Calculations on a Bi atom occupying a Sn lattice site (12-fold site) in Pt5Sn2 in #123 (12.5% Bi substitution) with DFT-r2SCAN yield a lattice constant a of 4.035 Å, a lattice constant c of 7.626 Å, a mean distance from the doped site to its 12 nearest neighbours of 2.895 Å and a change in volume per atom of 1.027 %.

Calculations on a Co atom occupying a Ga lattice site in chalcopyrite AgGaTe2 (site fraction 1/8) with DFT-PBEsol yield a lattice constant a of 6.225 Å, a lattice constant c of 12.11 Å, a mean distance from the doped site to its 4 nearest neighbours of 2.468 Å and a change in volume per atom of -1.625 %.

Calculations on the (001) surface of NpAs in Fm-3m (8.6 Å film) with DFT-r2SCAN yield a surface energy of 0.67 J/m2.

Calculations on an As atom occupying an O lattice site (5-fold site) in Ba2LaNbO6 in #12 (site fraction 1/24) with DFT-HSE06 yield a computed widest gap near the Fermi level of 1.394 eV, a computed gap between filled and empty levels of 1.368 eV, a net spin moment of the cell of 1 μB and a largest spin moment on one atom of 0.469 μB.

Calculations on the IrPtSn4(101) surface in #123 (slab thickness = 7.4 Å) with PET-MAD-S 1.6 (machine-learned potential) yield a surface energy of 0.80 J/m2.

With r²SCAN+D3(BJ)-ATM, we obtain for the BiGaO3(11-20) surface in #148 (slab thickness = 10.3 Å) a surface energy of 0.82 J/m2.

With DFT-r2SCAN, we obtain for NdCuSi in P63/mmc a net magnetic moment of 1.03 μB/atom.

Calculations on neutral F in an interstitial position in CdFe2O4 in #141 (supercell of 28 atoms) with DFT-PBEsol (remark: doubtful: the cells may be in different spin or electronic states, so their differences needn't come from the stated change) yield a net spin moment of the cell of 0.497 μB.

With DFT-r2SCAN, we obtain for Cd5InPd2 in #156 (remark: doubtful: the cell and its end members may not have kept one structure) an energy of mixing from PdIn3 and PdCd3 in the Cmcm structure of -13.17 meV/atom.

With DFT-PBEsol, we obtain for Fe2Ni4Pt in #8 a volume of 11.4 Å³/atom.

Calculations on a neutral missing Li atom in ILiNi2O6 in #146 (40-atom cell, chemical potentials of the pure elements) with DFT-r2SCAN yield a formation energy of 4.74 eV.

Calculations on ordered Mg0.5Zn0.5LaSn in #71 with DFT-r2SCAN yield a transverse speed of sound in a polycrystal of 2.361 km/s and an elastic Debye temperature of 257.9 K.

With DFT-PBEsol, we obtain for AlMg2O6Sb in #146 a density of 4.829 g/cm³, a mean distance to the nearest neighbour of 1.949 Å, a lattice constant a of 5.089 Å, a lattice constant c of 13.49 Å and a mean distance from Mg to its 3 nearest neighbours of 2.025 Å.

With PET-OMat-S+D3(BJ) (machine-learned potential), we obtain for InGaAlP3 in Cc a formation energy of -0.39 eV/atom.

Calculations on CoPSc in #62 with DFT-r2SCAN yield a density of states within about 0.4 eV of the Fermi level of 0.660 states/eV per atom.

Calculations on a (001) film of YAuSi (about 12 Å thick (on the ordered crystal's own axes), with Gd for the outermost Y) with DFT-HSE06 yield a net magnetic moment of 0.85 μB/atom.

Calculations on a neutral Nb-on-Cr antisite (site 2 of 2) in NbMoCr2N2 in P4mm (24-atom cell, from the pure elements) with DFT-PBEsol yield a formation energy of 0.25 eV.

Calculations on a sheet of HfSHBr in R3m (2 layers) with r²SCAN+D3(BJ) (remark: doubtful) yield an ionization energy of 6.93 eV.

With DFT-PBEsol, we obtain for a neutral Mn antisite on the Hf site in FeHf2Mn3 in #166 (supercell of 24 atoms) (remark: doubtful: the average over energy may be far from the value at the Fermi level itself, and can even change the other way) a density of states within about 0.4 eV of the Fermi level of 1.122 states/eV per atom.

Calculations on a Rh atom occupying a Ge lattice site in CoGeMn2 in #216 (site fraction 1/8) with PET-OMat-S (machine-learned potential) yield a substitution energy of 1.45 eV.

Calculations on Cu2GeS2Se in #44 with DFT-PBEsol yield a density of states within about 0.4 eV of the Fermi level of 0.109 states/eV per atom.

Calculations on a slab model of the (10-10) surface of Be2Re (roughly 11 Å in thickness, outermost Be sites occupied by Hf) with MS-PBEl yield a computed band gap of 0.00 eV.

Calculations on the OPb(010) surface in #19 (slab thickness = 8.2 Å) with DFT (LDA) yield an ionization energy of 4.68 eV.

With BEEF-vdW, we obtain for O5Sc4 in #87 a density of states within about 0.2 eV of the Fermi level of 0.332 states/eV per atom.

Calculations on O2Zr in #12 with DFT-PBEsol yield a volume of 14.7 Å³/atom. Experiment gives O2Zr (P21/c) a volume of 11.73 Å³/atom (298 K, diffraction).

Calculations on AlIn2 in #70 with DFT-HSE06 yield a density of states within about 0.4 eV of the Fermi level of 0.397 states/eV per atom.

With DFT-PBEsol, we obtain for Ti12CO3N2 in Cmm2 a volume of 12.1 Å³/atom.

Calculations on the Al5Co2Cu2Ir(010) surface in #12 (slab thickness = 4.0 Å) with DFT-HSE06 yield a computed band gap of 0.00 eV.

Calculations on the (100) surface of SrMg2In6 in Immm (8.9 Å film) with DFT-r2SCAN yield a surface energy of 0.67 J/m2.

Calculations on the Ag2Au3Ba3(110) surface in #63 (slab thickness = 8.8 Å) with MACE-MPA-0 (machine-learned potential) yield a surface energy of 0.45 J/m2.

Calculations on F5FeRb2 in #123 with DFT-HSE06 (remark: not the ground state) yield a computed widest gap near the Fermi level of 4.416 eV, a computed gap between filled and empty levels of 4.416 eV and a largest spin moment on one atom of 4.340 μB. Experiment gives F5FeRb2 (Pnma) an ordered moment of 3.4 μB (for Fe, extrapolated to low temperature, non-collinear, neutron diffraction).

Calculations on ordered Cs1.5Rb0.5Te0.5S0.5Se2 in #8 with MS0 yield a volume of 39.8 Å³/atom.